Calculated properties

PET-MAD-S 1.6 (machine-learned potential) run on cubic HfPbO3 (#221) finished: volume = 14.1 Å³/atom; vs experiment: HfPbO3 (Pbam): volume = 14.12 Å³/atom (diffraction)
MACE-MPA-0 (machine-learned potential) run on Ba2AgSb (Fm-3m) finished: volume = 37.5 Å³/atom
DFT (PBEsol) run on Fe7MnB4 (#35) finished: volume = 8.6 Å³/atom
DFT (PBE) run on MgZnSe2 (Pmc21) finished: volume = 25.3 Å³/atom
DFT (r2SCAN) run on In2Sc2YN5 (#166) finished: volume = 12.5 Å³/atom
DFT (PBEsol) run on TaCo2 (I4/mmm), at 9 GPa finished: volume = 12.2 Å³/atom; vs experiment: TaCo2 (Fd-3m) at ambient pressure: volume = 12.59 Å³/atom (diffraction)
DFT (PBEsol) run on InLiTe2 (#227) finished: volume = 26.2 Å³/atom
PBE+D3(BJ) run on pyrite-type RhSe2 (Pa-3) finished: volume = 18.2 Å³/atom; vs experiment: volume = 17.84 Å³/atom (diffraction)